First-principles data

compound; symmetry; case; method; remark; result; experiment
wurtzite CdS; P63mc; +2% uniaxial strain along [0001], other dimensions held; SCAN; -; "energy relative to the unstrained cell 2.850 meV/atom; uniaxial stress, positive in tension 1.903 GPa"; -
Pb2AlNbO6; Pmm2, No. 25; -; GGA-PBEsol; -; bulk modulus 161 GPa; -
BaMgAg2Si; I-4m2, No. 119; keeping the BaMgAg2Al lattice; r²SCAN; -; "density of states within about 0.2 eV of the Fermi level 0.420 states/eV per atom; Drude plasma energy (mean over directions) 3.713 eV; Drude plasma energy (in the basal plane) 3.951 eV; Drude plasma energy (along c) 3.184 eV; resistivity times mean free path, ρλ (mean over directions) 22.66 10⁻¹⁶ Ω m²; resistivity times mean free path, ρλ (in the basal plane) 19.43 10⁻¹⁶ Ω m²"; -
TiSe3; P21/m, No. 11; -; r2SCAN+D3(BJ); without LO-TO splitting; highest zone-center phonon 339 cm⁻¹; -
L10 VIr; -; -; PBEsol+DMFT; -; "largest lasting moment of a d shell in the paramagnet 0.327 μB; largest instantaneous moment of a d shell 1.865 μB; mass enhancement of the quasiparticles 1.277"; -
Pb4HgS3Se2; I4mm, No. 107; -; DFT-LDA; -; density of states within about 0.2 eV of the Fermi level 0.184 states/eV per atom; -
Ba2Mg2As2O; I4/mmm, No. 139; -; GGA-PBEsol; -; "elastic constant C33 66.18 GPa; elastic constant C44 20.93 GPa; Poisson's ratio (Hill average) 0.212; longitudinal speed of sound in a polycrystal 4.148 km/s; transverse speed of sound in a polycrystal 2.506 km/s; elastic Debye temperature 289.7 K"; -
zinc-blende HgSe; F-43m, No. 216; biaxial ε_∥ = -3%, (111) plane; PET-OMat-S (machine-learned potential); -; volume 29.7 Å³ per atom; unstrained HgSe (F-43m): volume = 28.15 Å³/atom (diffraction)
MgZrO3; R3c, No. 161; -; PET-OMAD-S (machine-learned potential); -; "elastic constant C44 86.66 GPa; Poisson's ratio (Hill average) 0.274; longitudinal speed of sound in a polycrystal 7.432 km/s; transverse speed of sound in a polycrystal 4.146 km/s; elastic Debye temperature 610.4 K"; -
RuNO2F6; Cmmm; at 4.5 GPa; r2SCAN+D3(BJ); -; "longest distance from N to its first shell of neighbours 1.113 Å; change in volume -12.77 %"; -
TiNb2CN2; I4/mmm, No. 139; -; r²SCAN; -; "density of states within about 0.2 eV of the Fermi level 0.335 states/eV per atom; Drude plasma energy (mean over directions) 7.355 eV; Drude plasma energy (in the basal plane) 8.851 eV; Drude plasma energy (along c) 2.365 eV; resistivity times mean free path, ρλ (mean over directions) 7.657 10⁻¹⁶ Ω m²; resistivity times mean free path, ρλ (in the basal plane) 5.353 10⁻¹⁶ Ω m²"; -
AgAu4Sn; F-43m, No. 216; -; r²SCAN; without LO-TO splitting; highest zone-center phonon 216 cm⁻¹; -
CaY3Pt4Cd2; C2, No. 5; -; GAM; -; volume 23.1 Å³ per atom; -
GaSc3N4; R-3m; -; WC; -; theoretical smallest direct gap 1.507 eV; -
BePb3S4; C2/m, No. 12; -; GGA-PBEsol; -; bulk modulus 30 GPa; -
ZnSiPSb; I212121; -; GGA-PBEsol; -; "transverse speed of sound in a polycrystal 2.970 km/s; elastic Debye temperature 347.8 K"; -
Ta3MoSnP3; Amm2, No. 38; -; r2SCAN-L; doubtful: it includes the strain energy of another functional's geometry; formation energy -0.47 eV per atom; -
K2TlAsCl6; R3, No. 146; -; r²SCAN; -; theoretical band gap 2.50 eV; -
SrMgGa4; P6/mmm; -; r²SCAN; -; "density of states within about 0.2 eV of the Fermi level 0.410 states/eV per atom; Drude plasma energy (mean over directions) 6.858 eV; Drude plasma energy (in the basal plane) 7.599 eV; Drude plasma energy (along c) 5.059 eV; resistivity times mean free path, ρλ (mean over directions) 10.36 10⁻¹⁶ Ω m²; resistivity times mean free path, ρλ (in the basal plane) 8.751 10⁻¹⁶ Ω m²"; -
Zn2SeTe; P4/mmm; -; DFT-LDA; without LO-TO splitting; highest zone-center phonon 164 cm⁻¹; -
rhombohedral BiFeO3; R3c, No. 161; uniaxial ε_[0001] = -1.5%, ε_⊥ = 0; MACE-MPA-0 (machine-learned potential); -; "energy relative to the unstrained cell 1.172 meV/atom; uniaxial stress, positive in tension -1.978 GPa"; -
NiAs-type AlP; -; at p = 8 GPa; MACE-MPA-0 (machine-learned potential); without LO-TO splitting; highest zone-center phonon 335 cm⁻¹; -
Mg2LiInSe4; Cm, No. 8; -; HSE; -; theoretical band gap 2.26 eV; -
CaMgRb2I6; Pm, No. 6; -; rVV10; without LO-TO splitting; highest zone-center phonon 223 cm⁻¹; -